Computed values

Within r²SCAN+rVV10, Tl3OCl in #12 is found to have an average volume per atom of 24.9 Å^3/atom. Within r²SCAN+SOC, Ir3Ru2NiSc6 in #12 is found to have an average volume per atom of 16.3 Å^3/atom. NbRbO3 in #160 was studied in PBEsol, where its average volume per atom equals 13.4 Å^3/atom. Measurements on NbRbO3 (P-1) find a volume of 17.27 Å³/atom (diffraction). ZrAs2O6F2 in #164 (at 8 GPa) was studied in r²SCAN+D3(BJ), where its average volume per atom equals 11.8 Å^3/atom. Cu3Ir in #25 was studied in optB88-vdW, where its average volume per atom equals 12.8 Å^3/atom. In2Tl3Cl2Br3 in #8 was studied in PET-MAD-S 1.6 (machine-learned potential), where its average volume per atom equals 35.1 Å^3/atom. Within r2SCAN, In3AuSr2 in #8 is found to have an average volume per atom of 28.1 Å^3/atom. Pb5C2Ge3 in #8 was studied in r2SCAN, where its average volume per atom equals 26.1 Å^3/atom.